Q: What does rVV10 give for a sheet of TiS2 (P63/mmc) (3 layers) (remark: doubtful: the gap is so narrow that the bands may be crossed or inverted)?
A: The calculated lowest direct bandgap is 0.789 eV.

Q: What does HSE06+D3(BJ) give for Al1 As1 P1 Tl1 (010) (Pm, monoclinic) (18.7 Å film)?
A: The calculated lowest direct bandgap is 1.225 eV.

Q: What does DFT-r2SCAN give for a thin film exposing the (111) face of CaCl2 (calcium chloride) (about 8 Å thick)?
A: The calculated lowest direct bandgap is 5.918 eV.

Task: estimate the DFT-PBEsol result for the (110) surface of rutile ZnF2 (P42/mnm) (6.7 Å film).
Answer: calculated lowest direct bandgap 3.307 eV
Measurements on bulk ZnF2 (P42/mnm) find a band gap of 7.0 eV.

Task: estimate the HSE06@PBE result for a thin film exposing the (001) face of SrTe (strontium telluride) (about 13 Å thick, with Sn for the outermost Sr).
Answer: calculated lowest direct bandgap 1.083 eV

Q: What does PBE+D3 give for cristobalite-type boron arsenate (100) (4.5 Å film)?
A: The calculated lowest direct bandgap is 2.709 eV.

Q: What does DFT-r2SCAN give for Ca2 I1 P1 (11-20) (R-3m, rhombohedral) (17.2 Å film)?
A: The calculated lowest direct bandgap is 1.742 eV.

Q: What does DFT-HSE06 give for the (11-20) surface of CdHg2S3 (P3m1) (8.5 Å film)?
A: The calculated lowest direct bandgap is 1.714 eV.

Q: What does DFT-PBEsol give for the (110) surface plane of RbBr (rubidium bromide) (Pm-3m, cubic) (22.4 Å film)?
A: The calculated lowest direct bandgap is 3.950 eV.
In experiments on bulk RbBr (Fm-3m), the band gap is 7.7 eV (single crystal).

Task: estimate the DFT-HSE06 result for hexagonal diamond Si (P63/mmc).
Answer: calculated lowest direct bandgap 1.794 eV
In experiments on Si (Fd-3m), the smallest direct gap is 3.4 eV (298 K, at Γ).

Task: estimate the HSE06@PBE result for S1 Se1 Sn1 (Cm, monoclinic).
Answer: calculated lowest direct bandgap 1.459 eV

Task: estimate the DFT-r2SCAN result for ordered Ge0.5Si0.5O2 (100) (Cmmm, orthorhombic) (12.1 Å film).
Answer: calculated lowest direct bandgap 3.617 eV

Q: What does DFT-r2SCAN give for ordered AlP0.4As0.6 (I-4m2, tetragonal)?
A: The calculated lowest direct bandgap is 1.885 eV.

Q: What does PBE+D3 give for ordered Ga0.5Al0.5P0.5Sb0.5 (R3m, rhombohedral)?
A: The calculated lowest direct bandgap is 0.305 eV.

Q: What does HSE06@PBE give for Ge3 S1 Te2 (Cm, monoclinic)?
A: The calculated lowest direct bandgap is 0.743 eV.

Task: estimate the PBE0@PBE result for chalcopyrite-type zinc tin phosphide (110) (4.0 Å film).
Answer: calculated lowest direct bandgap 2.918 eV
Experimentally, bulk ZnSnP2 (I-42d) has a band gap of 1.45 eV (298 K).

Task: estimate the rev-vdW-DF2 result for Cu2 S2 Se2 W1 (Fmm2, orthorhombic).
Answer: calculated lowest direct bandgap 1.358 eV

Q: What does vdW-DF-cx give for the (100) surface of GeO2 (P43212) (10.0 Å film)?
A: The calculated lowest direct bandgap is 2.851 eV.
As measured, bulk GeO2 (rutile, P42/mnm) has a band gap of 4.68 eV.

Task: estimate the HSE06@PBE result for Cd2 Mg3 Te6 Zn1 (010) (Cm, monoclinic) (6.8 Å film).
Answer: calculated lowest direct bandgap 2.612 eV

Q: What does DFT-PBE give for a (001) film of FeS2 (about 8 Å thick, with Te for the outermost S) (remark: doubtful: the gap is so narrow that the bands may be crossed or inverted)?
A: The calculated lowest direct bandgap is 0.114 eV.

Q: What does HSE06+D3(BJ) give for ordered Zr0.5Ti0.5O2 (Pmn21, orthorhombic)?
A: The calculated lowest direct bandgap is 5.065 eV.
In the lab, Zr0.5Ti0.5O2 (alloy, Pbcn) shows a band gap of 3.65 eV (diffuse reflectance at room temperature).

Q: What does r²SCAN+D3(BJ) give for a freestanding sheet of ordered GaSe0.75S0.25 (Cm, monoclinic) (2 layers)?
A: The calculated lowest direct bandgap is 2.125 eV.

Q: What does DFT-PBEsol give for Al1 As1 In2 Sb2 (Imm2, orthorhombic) (remark: doubtful: the gap is so narrow that the bands may be crossed or inverted)?
A: The calculated lowest direct bandgap is 0.020 eV.

Q: What does DFT-PBEsol give for the (111) surface of fluorite CdF2 (Fm-3m) (15.6 Å film)?
A: The calculated lowest direct bandgap is 3.285 eV.
When bulk CdF2 (Fm-3m) is measured, the smallest direct gap is 8.7 eV.